With r2SCAN+rVV10, we obtain for the scandium zirconium nitride ScZr₂N₂ (R3̄m) a volume of 14.2 Å³/atom.
With r2SCAN+U, we obtain for CoZr₄(AsO₄)₆ (R3̄) a volume of 15.3 Å³/atom.
Experimentally, TiO2 (P42/mnm) has a volume of 10.41 Å³/atom (diffraction). With DFT-r2SCAN, we obtain for TiO2 (I4/mmm) a volume of 11.9 Å³/atom.
Experimentally, NdIr4B4 (P42/n) has a volume of 12.81 Å³/atom (diffraction). Calculations on NdIr4B4 (P42/n) with DFT-r2SCAN yield a volume of 12.9 Å³/atom.
Calculations on ruthenium monoboride (Pmma) with DFT-r2SCAN yield a volume of 10.2 Å³/atom.
As measured, Ni(NO3)2 (Pa-3) has a volume of 10.85 Å³/atom (diffraction). Calculations on nickel(II) nitrate (P2₁/c) with r2SCAN+U yield a volume of 10.6 Å³/atom.
With r2SCAN+rVV10, we obtain for Cs₂MgSiTe₄ (I4̄2m) a volume of 37.2 Å³/atom.
With DFT-r2SCAN, we obtain for KSc₁₈B₃₀Sb₆ (P3̄1m) a volume of 13.6 Å³/atom.
Calculations on LaNd2O4 (R-3m) with DFT-r2SCAN yield a volume of 16.2 Å³/atom.
With DFT-HSE06, we obtain for Ag₂BeSiO₄ (Pca2₁) a volume of 11.2 Å³/atom.
Calculations on the lead mercury ruthenium oxide Pb₃HgRu₄O₁₄ (R3̄m) with DFT-PBEsol yield a volume of 12.2 Å³/atom.
Calculations on Sc6B8NF (P3m1) with DFT-r2SCAN yield a volume of 10.8 Å³/atom.